Sr3BiO6 [R-3] by MACE-MPA-0 (machine-learned potential) (remark: without LO-TO splitting) → highest optical phonon frequency at Γ 580 1/cm
CuHgScTe3 [Cm, No. 8] by MACE-MPA-0 (machine-learned potential) (remark: without LO-TO splitting) → highest optical phonon frequency at Γ 214 1/cm
C8H6BrN3O2 [P-1, No. 2], under 2 GPa pressure by r²SCAN+D3(BJ) (remark: without LO-TO splitting) → highest optical phonon frequency at Γ 3201 1/cm
RhCo2Cu2Al [Imm2, No. 44] by PET-OMat-S (machine-learned potential) (remark: without LO-TO splitting) → highest optical phonon frequency at Γ 340 1/cm
V3Mn2Al [P4/mmm, No. 123] by PET-OMat-S (machine-learned potential) (remark: without LO-TO splitting) → highest optical phonon frequency at Γ 342 1/cm
TaPd6Sb [P4/mmm, No. 123] by DFT (r2SCAN) (remark: without LO-TO splitting) → highest optical phonon frequency at Γ 208 1/cm
antiperovskite Ba3SnO, -3% uniaxial strain parallel to [001] by WC (remark: without LO-TO splitting) → highest optical phonon frequency at Γ 237 1/cm
4H-Ge by optB88-vdW (remark: doubtful: differences from other cells or methods may come from unequal k-meshes, smearings or other settings; without LO-TO splitting) → highest optical phonon frequency at Γ 267 1/cm; vs expt.: Ge (Fd-3m): highest zone-centre phonon = 300 cm⁻¹ (at room temperature, by Raman spectroscopy, on intrinsic Ge)
CO2 [P42/mnm], at 2 GPa by r²SCAN+rVV10 (remark: without LO-TO splitting) → highest optical phonon frequency at Γ 2369 1/cm; vs expt.: CO2 (alpha-CO2 (cubic), Pa-3): highest zone-centre phonon = 2344 cm⁻¹ (film, 65 K, infrared transmission spectroscopy)
Mn2Fe2Co3 [R3m, No. 160] by SevenNet-0 (machine-learned potential) (remark: without LO-TO splitting) → highest optical phonon frequency at Γ 440 1/cm
Mo2RhCo [P4/mmm, No. 123] by DFT (PBEsol) (remark: without LO-TO splitting) → highest optical phonon frequency at Γ 238 1/cm
LaIrSbO6 [P312, No. 149] by SevenNet-l3i5 (machine-learned potential) (remark: without LO-TO splitting) → highest optical phonon frequency at Γ 633 1/cm
CdSnGePAs [P1, No. 1] by DFT (PBEsol) (remark: without LO-TO splitting) → highest optical phonon frequency at Γ 324 1/cm
Cr3Cu [Cmmm, No. 65] by SevenNet-0 (machine-learned potential) (remark: without LO-TO splitting) → highest optical phonon frequency at Γ 323 1/cm
Pb2ZrHfO6 [P4mm] by DFT (PBEsol) (remark: without LO-TO splitting) → highest optical phonon frequency at Γ 744 1/cm
YInF6 [R-3, No. 148] by DFT (LDA) (remark: doubtful: it relaxed to a cell whose proportions differ from the given one's by over 8%; without LO-TO splitting) → highest optical phonon frequency at Γ 568 1/cm